Calculated properties

aluminum tantalum oxide (AlTaO4) in C2/m, no. 12 by PBEsol -> heat of formation -3.03 eV atom⁻¹
strontium titanium oxide (SrTiO3) in R3m, no. 160 by MACE-MPA-0 (machine-learned potential) -> mean atomic volume 12.4 Å³/atom; vs measured: SrTiO3 (Pm-3m): volume = 11.91 Å³/atom (diffraction)
GeBiSb3Te7 in P3m1, no. 156, neutral Te vacancy (V_Te) (site 5 of 7), 36-atom supercell, elemental reference states by LDA (remark: doubtful: it includes the strain energy of another functional's geometry) -> defect formation enthalpy ΔH_f 2.28 eV
CoNi2Al3 in P-3m1, (10-10) surface, 10.5 Å film by r2SCAN+rVV10 -> DOS within ~0.2 eV of E_F 0.629 states/eV per atom
MgZnSSe in P3m1, no. 156, (11-20)-oriented surface, t_film = 6.0 Å by r2SCAN -> surface formation energy 0.46 J/m2
CoCu intermetallic in Pmmn, no. 59, (001)-oriented surface, t_film = 15.0 Å by PBEsol -> surface formation energy 2.15 J/m2
Sc3Al intermetallic, film with its surfaces parallel to the (111) planes, ca. 10 Å thick by PBE -> work function 3.80 eV
rock-salt RbF, (001)-oriented surface, t_film = 11.2 Å by WC (remark: doubtful: it includes the strain energy of another functional's geometry) -> surface formation energy 0.14 J/m2
GaAl5As4Sb2 in P1, no. 1, neutral antisite As on the Al sublattice (As_Al) (site 3 of 5), 24-atom supercell, elemental reference states by PBE (remark: doubtful: it includes the strain energy of another functional's geometry) -> defect formation enthalpy ΔH_f 2.08 eV
gadolinium nitride (GdN), film with its surfaces parallel to the (001) planes, roughly 12 Å in thickness, outermost Gd sites occupied by Y by PBE -> largest local magnetic moment (spin contribution) 6.936 μ_B
scandium aluminum nitride (ScAlN2) in P-4m2, no. 115 by PBE -> total (electronic + ionic) dielectric constant 11.3
yttrium scandium aluminum nitride (YScAlN3) in Imm2, no. 44 by PBEsol -> mean atomic volume 11.4 Å³/atom
lithium gallium telluride (LiGaTe2) in P-4m2, no. 115, neutral Te interstitial (Te_i), 32-atom supercell, elemental reference states by PBE+D3(BJ) (remark: doubtful: it includes the strain energy of another functional's geometry) -> defect formation enthalpy ΔH_f 1.16 eV
lithium aluminum sulfide (LiAlS2) in R3m, no. 160, (11-20)-oriented surface, t_film = 5.7 Å by PBE+D4 -> CBM depth below vacuum 4.05 eV
CdZn3S2Se2 in Cm, no. 8, Zn-site In (In_Zn) (next to 4 Se), +2.4% biaxial strain in the (11-20) plane (indexed on the ordered cell), 1 in 12 by PBEsol -> unit cell dimension a 7.026 Å, b-axis length 3.946 Å, lattice constant c 13.52 Å, mean distance between the dopant and its 4 nearest neighbours 2.651 Å, change in average atomic volume 1.477 %
tungsten titanium nitride (WTiN2) in P-3m1, no. 164, (10-10)-oriented surface, t_film = 4.9 Å by SevenNet-l3i5 (machine-learned potential) -> surface formation energy 1.06 J/m2
Ga3AlAs3Sb in Cm, (010) surface, 10.2 Å film by PBEsol -> IP 4.92 eV
LaSbO4 in Pbcn, no. 60, (010)-oriented surface, t_film = 12.9 Å by r2SCAN+D3(BJ) -> CBM depth below vacuum 1.96 eV
CsRb3O4 in C2 by PBEsol -> bulk modulus B_0 28 GPa
tantalum molybdenum nitride (TaMo2N3) in Pmm2, no. 25, Ta-site Nb (Nb_Ta), dopant: Nb, 12.5% by PBE -> unit cell dimension a 2.903 Å, b-axis length 8.599 Å, lattice constant c 5.029 Å, mean distance between the dopant and its 6 nearest neighbours 2.211 Å, change in average atomic volume -0.050 %
Cd2SSe in P4/mmm, no. 123, (110)-oriented surface, t_film = 11.0 Å by revPBE -> calculated lowest direct bandgap 0.965 eV
CdGeN2 in P3m1, no. 156 by PBEsol -> heat of formation 0.22 eV atom⁻¹
MgZnSiO4 in Imma, no. 74 by r2SCAN -> hole effective mass (harmonic mean over directions) 1.137 m0
InGa3Se4 in Cm by r2SCAN+D3(BJ) -> unit cell dimension a 16.46 Å, b-axis length 3.815 Å, lattice constant c 6.623 Å, ρ_calc 5.158 g/cm^3, mean nearest-neighbour distance 2.474 Å, cell angle beta (conventional cell) 97.91 deg
2H-SiC in P63mc, no. 186, C-site As (As_C), site fraction 1/24 by r2SCAN -> unit cell dimension a 3.101 Å, lattice constant c 5.110 Å, mean distance between the dopant and its 4 nearest neighbours 2.217 Å, change in average atomic volume 2.989 %
wurtzite MgTe, (10-10)-oriented surface, t_film = 16.0 Å by LDA (remark: doubtful: it includes the strain energy of another functional's geometry) -> surface formation energy 0.42 J/m2
cubic Li3Bi in Fm-3m, Te substituting for Bi, 1 in 8 by r2SCAN (remark: doubtful) -> mean distance between the dopant and its 8 nearest neighbours 2.919 Å
WSSe in P3m1, no. 156 by PBE+D3(BJ) -> hole effective mass (harmonic mean over directions) 0.921 m0
yttrium scandium indium nitride (YScInN3) in I4mm, no. 107, (110)-oriented surface, t_film = 7.0 Å by r2SCAN+rVV10 -> surface formation energy 1.24 J/m2
calcium magnesium arsenide (CaMg2As2) in P-3m1, no. 164, As-site Se (Se_As), site fraction 1/12 by SCAN -> calculated largest energy gap near the Fermi level 1.638 eV, calculated gap between the highest occupied and lowest unoccupied levels 0.000 eV
Ga2NAs in Pmn21, (100) surface, 7.1 Å film by r2SCAN+rVV10 -> IP 5.50 eV
silver gold indium oxide (AgAuIn2O4) in P-6m2, no. 187, (11-20)-oriented surface, t_film = 6.6 Å by PBE+D3 -> DOS within ~0.2 eV of E_F 0.073 states/eV per atom